Formula, Space group, Theory, Volume [Å³/atom], experimental value
CaSi6N8, Imm2, DFT-r2SCAN, 11.7, -
orthorhombic Ca3Ir2Ga2, Pbcm, DFT-r2SCAN, 22.0, -
double perovskite Sr2CaUO6, -, DFT-r2SCAN, 15.2, -
trigonal Sr3ZnAs2O9, P-3m1, r²SCANh, 11.3, -
InAl2As3, Cc, r²SCAN+rVV10, 24.3, -
Pt2S3, R-3m, rev-vdW-DF2, 17.9, -
tetragonal Ba2CuTeO6, I4/mmm, r²SCANh, 13.5, Ba2CuTeO6 (I4/m): volume = 13.50 Å³/atom (diffraction)
Hf2AlSi, Amm2, DFT-r2SCAN, 18.0, -
monoclinic Tl2Hg3Te4, C2/c, r²SCAN+rVV10, 32.2, "volume = 31.42 Å³/atom (293 K, diffraction)"
tetragonal Hg3ZnTe4, I-42m, r²SCANh, 33.3, -
orthorhombic lanthanum scandate, Pnma, DFT-r2SCAN, 13.3, volume = 13.31 Å³/atom (diffraction)
hexagonal Gd6NiTe2, P-62m, DFT-PBEsol, 26.0, -
orthorhombic Y3Ni4As4, Immm, DFT-r2SCAN, 17.1, -
monoclinic CsLiCl2, C2/c, DFT-r2SCAN, 30.0, -
monoclinic SrLaMgRuO6, Pc, DFT-r2SCAN, 12.2, -
triclinic Li3Al(BO3)2, P-1, DFT-r2SCAN, 9.5, volume = 9.58 Å³/atom (diffraction)
monoclinic CaY2Te4, P2/m, r²SCAN+rVV10, 34.2, -
cubic manganese hexafluorozirconate, -, DFT-r2SCAN, 17.5, -
cubic Fe2IrSi, F-43m, DFT-r2SCAN, 12.2, -
tetragonal MgZnS2, P-4m2, DFT-HSE06, 21.4, -
Zr3Ir, I-42m, DFT-r2SCAN, 20.8, volume = 20.59 Å³/atom (diffraction)
α-ferrous sulfate, -, r²SCAN+U, 11.6, "FeSO4 (Pnma): volume = 11.81 Å³/atom (293 K, diffraction)"
Na2Ni3O5, P-1, r²SCAN+U, 9.6, -
rhombohedral Ca4CdS5, R3m, DFT-HSE06, 30.0, -